{"compound": "Rh2O3", "space_group": "Ia-3, cubic", "method": "r2SCAN", "cell volume per atom [A^3/atom]": 10.9}
{"compound": "MnP2O6", "space_group": "C2, monoclinic", "method": "PBE", "cell volume per atom [A^3/atom]": 14.7, "experimental value": "MnP2O6 (C2/c): volume = 12.59 Å³/atom (diffraction)"}
{"compound": "Cu2TaS4", "space_group": "I-42m, tetragonal", "method": "r2SCAN+rVV10", "maximum on-site magnetic moment [Bohr magnetons]": 0.15, "saturation magnetic polarisation Js [T]": 0.00, "magnitude of the spin polarization at the Fermi level [%]": 0.0, "lowest energy among non-FM spin configurations, referenced to FM [meV per magnetic atom]": -3}
{"compound": "CaO2H2", "space_group": "Pmn2_1, orthorhombic", "method": "the learned potential PET-MAD, at its own relaxed structure and not DFT's", "MLFF-relaxed volume [A^3/atom]": 10.39, "ΔEf (MLIP-only relaxation) [eV atom⁻¹]": -1.981, "MLIP hull distance at the MLIP-optimized geometry [meV/atom]": 41}
{"compound": "Na3RhF6", "space_group": "C2/m, monoclinic", "method": "r2SCAN", "ΔEf [eV atom⁻¹]": -2.53}
{"compound": "Ta4Ir3Pd", "space_group": "P4/mmm, tetragonal", "method": "r2SCAN", "theoretical electronic band gap [eV]": 0.00}
{"compound": "CaPb4Se5", "space_group": "I4/m, tetragonal", "method": "r2SCAN+rVV10", "ΔEf [eV atom⁻¹]": -0.99}
{"compound": "HBr2", "space_group": "P2_1/c, monoclinic", "method": "r2SCAN+rVV10", "ΔEf [eV atom⁻¹]": -0.17}